Simulation summary

ZnBe2N2 (#139) by r2SCAN+rVV10 → volume 10.0 Å³/atom
Hg3TiS2F6 (P-3m1) by G0W0@r2SCAN (with r2SCAN's spin-orbit coupling added) → computed minimum direct band gap (G0W0+SOC) 5.07 eV, lowest direct bandgap relative to the fundamental bandgap (one-shot GW with spin-orbit interaction) 0.32 eV
Ni2Ge (#189) by r2SCAN → ΔEf -0.26 eV per atom; vs lab value: Ni2Ge (Pnma): formation enthalpy -111 kJ/mol
monoclinic CuF2 (P21/c) by PBEsol → ΔEf -1.47 eV per atom; vs lab value: formation enthalpy -542.7 kJ/mol (298 K)
KRhZn4 (#123) by r2SCAN → computed band-gap energy 0.00 eV
Mn2VO4 (C2/m) by r2SCAN → largest atomic magnetic moment 3.88 Bohr magnetons, magnetic polarization J 0.46 T, energy of the lowest non-ferromagnetic order relative to the ferromagnetic state -32.9 meV per magnetic atom
Sc3MgCo2 (P4/mmm) by r2SCAN → D_calc 4.18 g/cm³, ΔE vs. competing phases -20 meV/atom, crystal binding energy relative to isolated atoms 4.13 eV per atom, DOS at EF 0.35 per eV per atom
Li5BiS4 (#11) by r2SCAN+rVV10 → net magnetization 0.00 μB per atom
Ba2ZnSb2 (#72) by PBE → volume 36.5 Å³/atom; vs lab value: volume 35.37 Å³/atom (200 K, diffraction)
NaFeO2 (Pna21) by PBE0 → net magnetization 0.00 μB per atom; vs lab value: NaFeO2 (R-3m): saturation moment per atom 1.25 μB (in a saturating field, pulsed-field magnetization to 25 T)
InPaO4 (#13) by r2SCAN+rVV10 → D_calc 8.95 g/cm³, ΔE vs. competing phases 0 meV/atom, crystal binding energy relative to isolated atoms 6.55 eV per atom
orthorhombic BaCu2Se2, NSP calculation by r2SCAN → ΔEf -1.05 eV per atom
Eu2O2(CO3) (#63) by the Hubbard-I limit (on PBEsol, with multiplets scaled to measurement) → rare-earth valence (Hubbard-I) 3, valence-band-to-4f charge-transfer energy 3.3 eV
Si (#122) by LAK → net magnetization 0.00 μB per atom
Sr2FeVO6 (#65) by r2SCAN+U → net magnetization 0.00 μB per atom
Na2Au3Sn (#166) by r2SCAN → volume 21.4 Å³/atom